Computed values

Within r2SCAN+rVV10, the (001) surface of TlCuTe (space group P4/nmm) is found to have a surface formation energy of 0.22 J/m^2.
Ag2SnSe3 (space group Cmc2_1) was studied in r2SCAN meta-GGA, where its volume per atom equals 27.9 Å³/atom.
The (001) surface of PbMg7Hg4Zn4S16 (space group I-4) was studied in r2SCAN meta-GGA, where its surface formation energy equals 0.60 J/m^2.
Within r2SCAN+rVV10, PdIn2 (space group Fm-3m) is found to have a volume per atom of 21.5 Å³/atom.
ScPd12B6 (space group Cmc2_1) was studied in r2SCAN meta-GGA (remark: with most of the surface rearranged), where its elongation of the Wulff polyhedron equals 1.05, its degree of flatness of the equilibrium particle shape equals 1.015, its Wulff area ratio A_{hkl}/A_total for the dominant form equals 23 %, its weighted surface energy of the Wulff shape equals 1.41 J/m^2, its formation energy of a 5 nm nanoparticle equals -0.113 eV atom⁻¹ and its sphericity of the equilibrium crystal shape equals 0.96.
Within r2SCAN meta-GGA, Gd2W3O12 (space group Pbcn) is found to have a theoretical density of 4.73 g cm⁻³, an E_hull (compound itself excluded from the hull) of 32 meV/atom and an atomisation energy per atom of 6.69 eV atom⁻¹. Experimentally, Gd2W3O12 (C2/c) has a density of 7.47 g/cm³.
Within HSE06 hybrid DFT, Sr3AsP2 (space group P-62m) is found to have a theoretical band gap of 1.06 eV.
Sr2ThO4 (space group Pbam) was studied in r2SCAN meta-GGA, where its theoretical density equals 6.56 g cm⁻³, its E_hull (compound itself excluded from the hull) equals 27 meV/atom and its atomisation energy per atom equals 6.44 eV atom⁻¹.
The (0001) surface of Pd3Au2Bi (space group P-3m1) was studied in r2SCAN meta-GGA, where its surface formation energy equals 1.05 J/m^2.
rutile RhO2 was studied in DFT (PBEsol), where its shear modulus equals 101 GPa and its modulus of elasticity equals 269 GPa.
Within a hybrid's calculation of manganese's light (HSE06 ΔSCF on r2SCAN+U's structure, scaled to measurement), TlMgAsO4·6H2O (space group Pmn2_1) is found to have a photon energy of Mn(II) emission of 1.698 eV.
Within HSE06 hybrid DFT, CdHf4N3 (space group P6_3/mmc) is found to have a theoretical band gap of 0.00 eV.
the MgB4(100) surface (space group Pnma) was studied in r2SCAN meta-GGA, where its surface formation energy equals 1.90 J/m^2.
Within r2SCAN+rVV10, the Cr3Nb5Se20(10-1) surface (space group Pm) is found to have a surface formation energy of 0.21 J/m^2.
Cu3Mn3Te8 (space group R-3m) was studied in r2SCAN meta-GGA, where its largest atom-resolved magnetic moment equals 3.84 μ_B, its net magnetization equals 0.34 T, its Fermi-level spin polarization magnitude equals 21 % and its min(E_non-FM) − E_FM equals 36 meV per magnetic atom.
Within r2SCAN meta-GGA, V64Al31C32Sb (space group P-6m2) is found to have a net magnetic moment μ of 0.00 μ_B/atom.
Li3Ga(BO3)2 (space group P-1) was studied in r2SCAN meta-GGA, where its shear modulus equals 41 GPa and its modulus of elasticity equals 103 GPa.
The (012) surface of Pd6S (space group P21/c) was studied in r2SCAN meta-GGA, where its surface formation energy equals 1.25 J/m^2.
Within r2SCAN meta-GGA, TbScO3 (space group Pnma) is found to have a volume per atom of 12.3 Å³/atom. Experimentally, it has a volume of 12.39 Å³/atom (diffraction).
Within r2SCAN meta-GGA, alumotantite (AlTaO4) is found to have a depth of the electron polaron state below the conduction band minimum of 0.91 eV and a self-trapping energy E_ST for electrons of 0.25 eV.
Within r2SCAN meta-GGA, Cu2ZnGeSe2S2 (space group Pmn2_1) is found to have a shallow-donor binding energy in the hydrogenic effective-mass approximation of 15.2 meV, an a_B* of a hydrogen-like donor of 43.5 Å and an ε_static (point-charge screening) of 10.9.
Within RPBE, the PrPd3S4(211) surface (space group Pm-3n) is found to have a vacuum work function of 4.86 eV.
Within r2SCAN0, Sc8SnSi7O28 (space group P1) (no spin) is found to have an enthalpy of formation of -3.42 eV atom⁻¹.
Within r2SCAN meta-GGA, BaCu2Sb2 (space group P4/nmm) is found to have a B_0 of 64 GPa.
Within HSE06 hybrid DFT, Sn6GeO8 (space group P6_3mc) is found to have a theoretical band gap of 2.62 eV.
Within r2SCAN meta-GGA, chalcopyrite-type ZnSnP2 is found to have a B_0 of 74 GPa. Measurements on ZnSnP2 (I-42d) find a bulk modulus of 69.4 GPa (chalcopyrite, 298 K).
Sm2HgO4 (space group C2/m) was studied in HSE06 hybrid DFT, where its enthalpy of formation equals -2.67 eV atom⁻¹.
Within r2SCAN meta-GGA, GdTaRu2 (space group Fm-3m) (remark: the magnetic order is undecided) is found to have a net magnetic moment μ of 1.75 μ_B/atom.
Within HSE06 hybrid DFT, LiIn5S8 (space group F-43m) is found to have a theoretical band gap of 1.62 eV.
Within r2SCAN+rVV10, InNb3O9 (space group P2_1/m) is found to have a B_0 of 138 GPa.
Within r2SCAN meta-GGA, the (02-21) surface of Mg2PdAl3 (space group R-3m) is found to have a vacuum work function of 4.03 eV.
the ZrV5C6(10-1) surface (space group C2/m) was studied in r2SCAN meta-GGA, where its vacuum work function equals 3.89 eV.